Simulation summary

DFT (PBEsol) gives hcp Cu (P63/mmc) (+0.8% biaxial strain in the (0001) plane) (remark: without LO-TO splitting) a top optical phonon of 261 cm-1.
rSCAN predicts that Al3 As1 P2 (P3̄m1) (biaxially strained by +3% in the (0001) plane) has a density of states within about 0.2 eV of the Fermi level of 0.321 states/eV per atom.
SevenNet-0 (machine-learned potential) gives Ga4 In1 N5 (R3m) a volume of 12.6 Å³/atom.
WC gives Li1 Na1 S2 (P6₃/mmc) (biaxially strained by +1.5% in the (0001) plane) a calculated band gap of 0.95 eV.
r2SCAN meta-GGA predicts that Ag1 O6 Ti2 Y1 (Pmn2₁) (remark: doubtful) has a hole mass (harmonic mean over directions) of 6.137 m_e.
PET-OMat-S (machine-learned potential) predicts that Si8 Ta1 Zr3 (C222) has a volume of 16.1 Å³/atom.
PBE+D3(BJ) gives Cl1 Cu1 Mg1 P1 (R3m) an energy of formation of -0.68 eV/atom.
revPBE predicts that Al2 Ba1 Hf1 O6 (R32) (at 4 GPa) has a volume of 11.1 Å³/atom.
DFT (PBE) predicts that Ag3 Mn1 (Cmmm) (remark: not the ground state) has a net moment of 1.01 μB/atom.
PBEsol+D3 gives Ge1 O8 Si3 (C2) a calculated band gap of 4.86 eV.
DFT (PBEsol) gives AlGa3SbP3 (R3m) a mean electron mass of 0.13 m_e.
PBE+D3 predicts that C5 Si4 Sn1 (I4̄) (at 12 GPa) has a volume of 10.8 Å³/atom.
PET-OMAD-S+D3(BJ) (machine-learned potential) gives Cu2 Ga2 S3 Se1 (C2) (remark: without LO-TO splitting) a top optical phonon of 360 cm-1.
rVV10 predicts that RbPbI2Br (P4/mmm) (at 3 GPa) has a hole mass (harmonic mean over directions) of 0.094 m_e.
HSE06 hybrid DFT predicts that Ge3 Si1 (P6₃mc) has a calculated smallest direct gap of 0.868 eV.
DFT (PBE) predicts that C1 Cr1 Nb1 Si1 (R3m) (biaxially strained by -1.6% in the (0001) plane) has a net moment of 0.12 μB/atom.
DFT-LDA predicts that Ca2 Cr1 O6 Ti1 (P4/mmm) (remark: doubtful: it includes the strain energy of another functional's geometry) has an energy of formation of -3.21 eV/atom.
CHGNet 0.3.0 (machine-learned potential) predicts that cubic BaTiO₃ (biaxially strained by +1.5% in the (110) plane) has an energy relative to the unstrained cell of 5.515 meV/atom and a mean in-plane stress, positive in tension of 4.378 GPa.
r2SCAN meta-GGA gives In2BP2As (Imm2) a hole mass (harmonic mean over directions) of 0.146 m_e.
PBE+D3(BJ) gives AgBiO2 (R-3m) a lowest optical phonon at the zone centre (negative if imaginary) of 43.62 cm⁻¹, a mean electronic relative permittivity of 6.525, a long-wavelength refractive index (mean over directions) of 2.554 and a birefringence (extraordinary less ordinary index) of -0.279.
r2SCAN meta-GGA gives C15 ZrZn2 (Fd-3m) a density of states within about 0.2 eV of the Fermi level of 1.242 states/eV per atom.
DFT (PBE) gives S1 Se2 Sn3 (I4/mmm) a volume of 27.3 Å³/atom.
DFT-LDA gives Lu1 O3 Y1 (P3m1) an energy of formation of -4.03 eV/atom.
DFT (PBE) gives S1 Se1 Sn2 (Pmm2) (-1.5% strain along [010], no Poisson relaxation) a lowest optical phonon at the zone centre (negative if imaginary) of -27.72 cm⁻¹.
SevenNet-0 (machine-learned potential) gives Al1 La1 Si1 (I4₁md) a volume of 22.9 Å³/atom.
DFT (PBE) predicts that Mg3 O5 Zn2 (I4/mmm) has an energy of formation of -2.25 eV/atom.
PW91 gives a freestanding sheet of As1 N2 Sb1 (under an in-plane biaxial strain of +2.25%) an energy relative to the unstrained cell of 7.640 meV/atom and a mean in-plane stress, positive in tension of 1.642 N/m.
MACE-MPA-0 (machine-learned potential) gives Ag3 Cu5 O4 (C2) a volume of 15.2 Å³/atom.
MACE-MPA-0 (machine-learned potential) gives Cd4 Hg2 S3 Se3 (P3m1) (remark: without LO-TO splitting) a top optical phonon of 261 cm-1.
r2SCAN meta-GGA gives eitelite Na₂MgC₂O₆ (at 5 GPa) a volume of 9.8 Å³/atom. In experiments on Na2MgC2O6 (R-3) at ambient pressure, the volume is 10.52 Å³/atom (diffraction).
DFT (PBE) predicts that Hf2ZrSi2N5 (I4/mmm) has an energy of formation of -0.84 eV/atom.
PET-OMat-S (machine-learned potential) gives BaSnP2O8 (P-3m1) an elastic constant C44 of 35.49 GPa.